Simulation summary

| crystal | space group | system | measured | theory | remark | result |
|---|---|---|---|---|---|---|
| half-Heusler ZrCoBi | - | - | - | DFT (PBE) | - | directionally averaged hole effective mass (harmonic mean) 1.210 m_e |
| cubic BaTiO3 | Pm-3m | ε_[110] = -0.8%, uniaxial | unstrained BaTiO3 (P4mm): highest zone-centre phonon = 515 cm⁻¹ (single crystal, Raman) | DFT (PBE) | without LO-TO splitting | maximum zone-center phonon frequency (no LO-TO splitting) 460 1/cm |
| fluorite-type Al2Cu | - | - | Al2Cu (I4/mcm): shear modulus = 41.4 GPa (4.2 K, ultrasonic pulse-echo); Al2Cu (theta phase, I4/mcm): Young's modulus = 109.9 GPa (4.2 K, pulse-echo-overlap ultrasound) | DFT (PBEsol) | - | density of electronic states g(E) within roughly 0.2 eV on either side of the Fermi level 0.280 states/eV per atom; average electron speed at the Fermi level 11.46 10⁵ m/s; VRH shear modulus G 59.15 GPa; Young's modulus (Voigt–Reuss–Hill average) 148.7 GPa; C11 169.7 GPa; C12 68.40 GPa |
| Tb7Ni4Sn13 | P4/m | - | - | DFT (PBE) | - | atomic volume 23.5 Å^3/atom |
| NaBiS2 | R-3m | +0.8% (0001) biaxial strain | - | DFT (PBEsol) | - | static dielectric constant 42.4 |
| BiSbTe3 | Cc | - | BiSbTe3 (R-3m): hole mass = 0.14 m_e (single crystal, cyclotron mass, field normal to sample surface, p-type metallic sample, Shubnikov-de Haas oscillations) | DFT (PBEsol) | doubtful: the gap is so narrow that the bands may be inverted | directionally averaged hole effective mass (harmonic mean) 0.551 m_e |
| ordered Ga0.2Al0.8Sb | Cm | - | Ga0.2Al0.8Sb (alloy, F-43m): band gap = 1.49 eV (300 K, cast ingot, p-type 8.6e17 to 2.8e18 cm-3, optical) | PBE0@PBE | - | calculated band gap E_g 2.05 eV |
| 1T-PtSe2 | - | fixed PtS2 cell | - | rSCAN | - | density of electronic states g(E) within roughly 0.2 eV on either side of the Fermi level 0.207 states/eV per atom; average electron speed at the Fermi level 4.195 10⁵ m/s |
| Pb2SnTiO6 | P4mm | - | - | DFT (r2SCAN) | - | CBM effective mass 0.51 m_e |
| In3Ga2Al2As7 | R3m | -1% biaxial strain in the (0001) plane | - | DFT (PBEsol) | - | atomic volume 24.7 Å^3/atom |
| Zn2SSe | P-4m2 | +2.4% uniaxial strain along [001] | - | DFT (PBE) | - | atomic volume 22.0 Å^3/atom |
| ScBi2AlO6 | R3 | +1% (0001) biaxial strain | - | AM05 | - | directionally averaged hole effective mass (harmonic mean) 1.899 m_e |
| Li2ClBr | R-3m | +1.5% shear strain between [1-100] and [0001] | - | DFT (PBE) | - | mean distance to the closest neighbouring atom 2.623 Å; minimum first-shell distance around Cl 2.598 Å; longest Cl bond length in the first coordination shell 2.632 Å |
| HfV3Si4 | Pmm2 | - | - | PET-OMAD-S (machine-learned potential) | - | atomic volume 14.0 Å^3/atom |
| Ga2Al2As3Bi | Pm | -1.5% (001) biaxial strain | - | GFN1-xTB (tight binding) | - | energy relative to the unstrained structure 3.436 meV per atom; half-trace of the in-plane stress tensor (compression negative) -1.406 GPa |
| L12 Ni3Si | - | under biaxial strain of +2% in the (001) plane, other dimensions fixed | - | AM05 | doubtful | density of electronic states g(E) within roughly 0.2 eV on either side of the Fermi level 0.479 states/eV per atom |
| Hf2NbTiO8 | P-42m | +0.75% (001) biaxial strain | - | DFT (PBEsol) | doubtful: the cells may be in different spin or electronic states, so their differences needn't come from the stated change | unit-cell parameter c 4.922 Å; density 8.210 g/cc; mean distance to the closest neighbouring atom 1.958 Å; minimum first-shell distance around Ti 1.873 Å; longest Ti bond length in the first coordination shell 1.873 Å; perpendicular strain ε_⊥ along the (001) normal -0.796 % |
| cubic double perovskite Ba2YNbO6 | - | +0.75% (001) biaxial strain | unstrained Ba2YNbO6 (Fm-3m): density = 6.11 g/cm³ | DFT (r2SCAN) | - | density 5.995 g/cc; mean distance to the closest neighbouring atom 2.222 Å; minimum first-shell distance around Ba 2.999 Å; longest Ba bond length in the first coordination shell 3.015 Å; perpendicular strain ε_⊥ along the (001) normal -0.376 % |
| Na4CuPdF8 | P-1 | - | - | PBEsol+U | - | total magnetic moment per atom 0.07 Bohr magnetons per atom |
| MoSiC2 | P63mc | - | - | revPBE | - | calculated band gap E_g 0.00 eV |
| BaSrTi2O6 | Pm | ε_[100] = +3%, uniaxial | BaSrTi2O6 (alloy, Pm-3m): smallest direct gap = 3.96 eV (film, optical transmittance) | GW (G0W0@PBE) | - | calculated smallest direct gap 4.072 eV |
| CoPtNi2 | P2/m | - | - | EAM (force field) | - | bulk elastic modulus 201 GPa |
| GeTiO4 | Cmmm | - | - | DFT (LDA) | - | atomic volume 9.6 Å^3/atom |
| Al3PAs2 | Imm2 | - | - | SevenNet-l3i5 (machine-learned potential) | - | Θ_D (elastic) 381.9 K |